r2SCAN+rVV10 predicts that AuCl$_6$Y (C2) has a volume of 28.2 Å³/atom.

r2SCAN+U predicts that CaF$_6$FeNa (P-31c) has a volume of 13.6 Å³/atom.

r2SCAN predicts that AgMoNaO$_4$ (I2$_1$2$_1$2$_1$) has a volume of 16.9 Å³/atom.

r2SCAN+U predicts that NbO$_4$Sc (Pnc2) has a volume of 11.7 Å³/atom.

r2SCAN+rVV10 predicts that Br2·H2O (Cmcm) has a volume of 17.7 Å³/atom.

r2SCAN+rVV10 predicts that Ag$_3$CsS$_4$Ti (P-43m) has a volume of 27.6 Å³/atom.

PBE predicts that colquiriite-type CaF$_6$GaLi has a volume of 12.7 Å³/atom.

PBE0 predicts that F$_4$MgSr (Cmc2$_1$) has a volume of 13.5 Å³/atom. In experiments on F4MgSr (P21), the volume is 13.20 Å³/atom (150 K, diffraction).

r2SCAN gives CoFe$_3$Lu$_2$ (Pmna) a volume of 15.4 Å³/atom.

HSEsol predicts that Lu$_2$O$_5$SrZn (Immm) has a volume of 12.6 Å³/atom.

r2SCAN gives orthorhombic intermetallic CeCu2Al5 (Immm) a volume of 17.2 Å³/atom.

r2SCAN gives AlFeLi$_2$O$_4$ (Pmn2$_1$) a volume of 10.4 Å³/atom.

r2SCAN predicts that Na2ZrSe3 (C2/m) has a volume of 24.0 Å³/atom. In experiments on Na2ZrSe3 (C2/m), the volume is 23.81 Å³/atom (diffraction).

r2SCAN predicts that IrZn (R-3m) has a volume of 13.8 Å³/atom.

r2SCAN gives O$_3$Pb$_2$ (R-3c) a volume of 17.9 Å³/atom. When O3Pb2 (P21/c) is measured, the volume is 15.28 Å³/atom (diffraction).

r2SCAN+rVV10 gives Cu2Sb-type MnSbZn (P4/nmm) a volume of 18.2 Å³/atom.

r2SCAN predicts that Be$_4$CoCr (F-43m) has a volume of 8.8 Å³/atom.

r2SCAN predicts that NiOsSi (Pnma) has a volume of 11.9 Å³/atom.

r2SCAN gives AsHMgO$_4$ (Pm) a volume of 8.6 Å³/atom.

r2SCAN+D4 predicts that AuBr (P4$_2$/ncm) has a volume of 27.9 Å³/atom. In the lab, it shows a volume of 28.02 Å³/atom (diffraction).

PBEsol gives LaNi$_2$Ru$_3$ (P6/mmm) a volume of 15.6 Å³/atom.

r2SCAN predicts that Ag$_2$HgO$_2$ (I4$_1$/a) has a volume of 17.4 Å³/atom. Experiment gives Ag2HgO2 (P43212) a volume of 16.05 Å³/atom (diffraction).

r2SCAN predicts that Eu2CuAl4Ge2 (I4/mmm) has a volume of 19.9 Å³/atom.

r2SCAN gives GeLi$_2$Se$_4$Zn (Pc) a volume of 23.4 Å³/atom. Experiment gives it a volume of 23.15 Å³/atom (296 K, diffraction).